Computed values

Within PET-MAD-S 1.6 (machine-learned potential), AlB2-type yttrium diboride ((101̄0)-plane biaxial strain: -1.5%) is found to have a volume of 12 Å3/atom. In experiments on unstrained YB2 (P6/mmm), the volume is 11.98 Å³/atom (diffraction). W2N (space group I41/amd) was studied in PET-OMat-S (machine-learned potential), where its volume equals 12 Å3/atom.